Simulation summary

When Li2TaNbO6 in R3, no. 146 (P = 6 GPa) is calculated with DFT-PBE, the theoretical minimum direct energy gap is 3.654 eV.
When TiV4Mo in F-43m, no. 216 is calculated with DFT-PBEsol, the ρ is 6.850 g/cc, the ⟨dNN⟩ is 2.600 angstrom, the a-axis lattice constant is 6.959 angstrom and the average distance from the Ti site to its 16 nearest neighbors is 2.917 angstrom.
We ran rev-vdW-DF2 on YbGeAsCl in R3m, no. 160 and found that its average electron effective mass is 0.18 m0.
When YTaO4 in P-4m2, no. 115 (P = 3 GPa) is calculated with DFT-PBEsol, the volume per atom is 11.0 Å^3/atom. As measured, YTaO4 (P2/c) at ambient pressure has a volume of 12.21 Å³/atom (diffraction).
When SnSiC2 in P6_3mc, no. 186 ([0001] axis strained uniaxially by -1.5%) is calculated with B3LYP, the theoretical minimum direct energy gap is 3.674 eV.
When HfSe2O6 in P2_1/c, no. 14 is calculated with SevenNet-l3i5 (machine-learned potential), the isotropic shear modulus μ (Hill approximation) is 17.63 GPa, the Hill Young's modulus EH is 44.63 GPa, the Voigt-Reuss-Hill Poisson ratio ν_VRH is 0.266, the speed of sound (longitudinal, polycrystalline) is 3.415 km s⁻¹, the transverse elastic wave velocity in the polycrystal is 1.928 km s⁻¹ and the ΘD (elastic) is 249.2 K.
We ran DFT-PBE on Os2B3C in Pmn2_1, no. 31 (P = 8 GPa) and found that its DOS within ~0.4 eV of EF is 0.364 states/eV per atom.
We ran DFT-PBE on ZrTi2MoSi8 in C222, no. 21 ([001] axis strained uniaxially by -3.6%) and found that its volume per atom is 14.3 Å^3/atom.
When AlIn3NSb3 in R3m is calculated with DFT (LDA), the formation energy is -0.01 eV per atom.
We ran MS2 on Fe2Co3Ni3 in P-4m2, no. 115 and found that its net magnetization is 1.56 μB per atom.
When Na2Nb2O3Se3 in R3, no. 146 (keeping the Na2Nb2O3S3 lattice) is calculated with r2SCAN+D3(BJ), the directionally averaged hole effective mass (harmonic mean) is 0.538 m0.
When PbCdSe2 in R-3m is calculated with DFT-PBEsol (remark: doubtful: the gap is so narrow that the bands may be inverted), the directionally averaged hole effective mass (harmonic mean) is 0.404 m0.
We ran PET-MAD-S 1.6 (machine-learned potential) on La3Pb in Pm-3m, no. 221 and found that its isotropic shear modulus μ (Hill approximation) is 10.60 GPa, its Hill Young's modulus EH is 29.43 GPa, its elastic stiffness c11 is 52.26 GPa, its elastic stiffness c12 is 39.36 GPa, its elastic stiffness c44 is 14.79 GPa and its Voigt-Reuss-Hill Poisson ratio ν_VRH is 0.388.
When cubic double perovskite ScPb2TaO6 is calculated with DFT-r2SCAN, the formation energy is -2.58 eV per atom.
When Ba2TiPbO6 in P4/mmm is calculated with revPBE (remark: doubtful), the DOS within ~0.2 eV of EF is 0.063 states/eV per atom.
We ran DFT (LDA) on Ru3Ge2 in P-6m2, no. 187 (remark: doubtful: the average over energy may be far from the value at the Fermi level itself, and can even change the other way) and found that its DOS within ~0.2 eV of EF is 1.166 states/eV per atom.
When BaSrTiSnO6 in Pmmm, no. 47 is calculated with DFT-PBEsol, the theoretical band gap is 2.70 eV.
We ran DFT-PBEsol on Nb2CAs MAX phase in P63/mmc (-1.5% biaxial strain in the (0001) plane) and found that its volume per atom is 13.8 Å^3/atom.
We ran DFT-r2SCAN on Sb3B5N8 in P3m1, no. 156 (remark: doubtful: it includes the strain energy of another functional's geometry) and found that its formation energy is 0.15 eV per atom.
When Hf4ZrC2N3 in Imm2, no. 44 (-1.5% biaxial strain parallel to (001)) is calculated with RPBE, the theoretical band gap is 0.00 eV.
We ran DFT-PBE on HgMg3S3Se in P3m1 (on the lattice of HgCd3S3Se) and found that its incompressibility is 34 GPa.
We ran DFT-PBEsol on an atomically thin sheet of InGaTe2 and found that its ⟨dNN⟩ is 2.677 angstrom, its thickness excluding van der Waals radii is 5.264 angstrom, its a-axis lattice constant is 4.178 angstrom and its average distance from the Te site to its 3 nearest neighbors is 2.758 angstrom.
When TiWO5 in Pmn21 is calculated with DFT-r2SCAN (remark: doubtful: it includes the strain energy of another functional's geometry), the formation energy is -2.66 eV per atom.
We ran DFT-PBEsol on Nb2Ti6Si7Ge in Pmmm, no. 47 and found that its volume per atom is 14.7 Å^3/atom.